DFT results

- tetragonal Na2ZnO2 (sodium zinc oxide) (space group No. 139): EV93 theoretical band gap 2.13 eV
- tetragonal YC2 (space group No. 139), -1% uniaxial strain parallel to [110]: MS2 theoretical band gap 0.00 eV; vs experiment: unstrained YC2 (I4/mmm): band gap 0 eV (a metal, no gap)